LaRuMnSi2 (I-4m2) by LDA (remark: doubtful) => elastic tensor component C44 81.50 GPa, spin-orbit-induced magnetic anisotropy energy (positive for an easy axis) 0.123 meV atom⁻¹, magnetocrystalline anisotropy constant K (K > 0 for an easy axis) 1.191 MJ/m³, orbital moment of the most magnetic element 0.029 Bohr magnetons, ν (Hill average) 0.300, longitudinal wave velocity of the polycrystalline aggregate 5.590 km s⁻¹
C18H4Cl4As4S4 (P-1), -1.5% uniaxial strain along [001] by PET-OMat-S+D3(BJ) (machine-learned potential) => mean atomic volume 15.5 Å³ per atom
Au2SO3 (P21/c) by SevenNet-0 (machine-learned potential) (remark: doubtful: it relaxed to a cell whose proportions differ from the given one's by over 8%) => mean atomic volume 19.7 Å³ per atom
Li2Ga2SiS6 (Cc) by SOGGA => effective mass of electrons 0.44 mₑ
O (P42/mnm) by HSE06+D3 => lattice parameter a 4.606 Å, unit cell dimension c 3.600 Å, volumetric mass density 1.391 g/cm3, ⟨d_NN⟩ 1.209 Å, shortest O–neighbor distance in the first coordination shell 1.209 Å, distance from O to its farthest first-shell neighbor 1.209 Å; vs observed: O2 (solid, Pm-3n): density = 1.3587 g/cm³ (54.361 K, solid at triple point)
Zn5HgSe3Te3 (P3m1), pressurized to 1 GPa by r²SCAN => mean atomic volume 26.2 Å³ per atom
dhcp Al (P63/mmc), +2.25% biaxial strain in the (0001) plane by r²SCAN => density of states within about 0.2 eV of the Fermi energy 0.353 states/eV per atom, Fermi-surface average of v_F 13.75 10⁵ m/s, strain energy E_s 9.294 meV atom⁻¹, mean biaxial stress (tension positive) 3.592 GPa
ZnIn2Se4 (R3m) by SevenNet-0+D3(BJ) (machine-learned potential) => mean atomic volume 26.4 Å³ per atom; vs observed: ZnIn2Se4 (I-4): volume = 26.60 Å³/atom (diffraction)
Mg2CdZnS4 (P1) by HSE => energy relative to the R3m ordering -9.584 meV atom⁻¹
Sn3S3Se2Te (P3m1), ε_biax = -1.6% in the (0001) plane by r²SCAN+D3(BJ) => lattice parameter a 3.718 Å, unit cell dimension c 18.83 Å, volumetric mass density 5.434 g/cm3, ⟨d_NN⟩ 2.653 Å, shortest Te–neighbor distance in the first coordination shell 2.890 Å, distance from Te to its farthest first-shell neighbor 2.890 Å
Mn2FeCoC4 (I-4), under uniaxial strain of -3.6% in the [001] direction by PBEsol+DMFT => maximum PM-phase persistent d-shell moment 0.648 Bohr magnetons, largest unscreened (instantaneous) d-shell local moment 1.942 Bohr magnetons, mass enhancement m*/m 1.812
NbWCo3 (Cc) by r²SCAN => density of states within about 0.2 eV of the Fermi energy 0.749 states/eV per atom
C12H10CuN12 (P-1), +1.5% biaxial strain parallel to (001), zero out-of-plane strain by r²SCAN+D3(BJ) => ⟨d_NN⟩ 1.169 Å, shortest H–neighbor distance in the first coordination shell 1.009 Å, distance from H to its farthest first-shell neighbor 1.083 Å
BaRhIrSn2 (P4/nmm) by SCAN => formation energy -0.60 eV per atom
CdZn2Se3 (P3m1) by GGA-PBEsol => volumetric mass density 5.466 g/cm3, ⟨d_NN⟩ 2.471 Å, lattice parameter a 4.084 Å, unit cell dimension c 10.10 Å, mean distance between the selenium site and the 4 closest atoms 2.512 Å
LaPtPb2Si (I4mm) by AM05 => density of states within about 0.2 eV of the Fermi energy 0.318 states/eV per atom
BaSnO3 (R-3) by r²SCAN => incompressibility 104 GPa; vs observed: BaSnO3 (cubic, Pm-3m): bulk modulus = 145.87 GPa (ceramic, 298 K, about 95% dense, derived from measured E and G)
VTe2 (P63mc), ε_biax = +1.5% in the (0001) plane by HSE => largest atomic spin magnetic moment 1.807 Bohr magnetons
C3H5N9 (P-1), ε_biax = -1% in the (001) plane by r²SCAN => effective mass of electrons 2.34 mₑ
B4P3Bi (I-42m) by SOGGA11 => lowest ω_opt(Γ) (< 0 if imaginary) 173.9 1/cm
Ti (R-3m), +1.6% uniaxial strain along [1-100] by GFN1-xTB (tight binding) => strain energy E_s 2.928 meV atom⁻¹, longitudinal stress in uniaxial tension (+) or compression (−) 2.626 GPa
Cu2ZnSnS4 (I-42m), under uniaxial strain of +1.5% in the [110] direction by HSE => lattice parameter a 5.466 Å, unit cell dimension c 10.84 Å, volumetric mass density 4.508 g/cm3, ⟨d_NN⟩ 2.343 Å, shortest S–neighbor distance in the first coordination shell 2.326 Å, distance from S to its farthest first-shell neighbor 2.423 Å; vs observed: unstrained Cu2ZnSnS4 (kesterite, I-42m): a = 5.427, c = 10.848 Å (powder, X-ray diffraction), density = 4.567 g/cm³ (powder, X-ray density, X-ray diffraction)
InB7P6As2 (P3m1) by HSE06+D3(BJ) => density of states within about 0.4 eV of the Fermi energy 0.069 states/eV per atom
orthorhombic CsPbBr3, ε_biax = -0.5% in the (010) plane by PET-MAD-S 1.6 (machine-learned potential) => mean atomic volume 38.2 Å³ per atom; vs observed: unstrained CsPbBr3 (Pnma): volume = 39.83 Å³/atom (diffraction)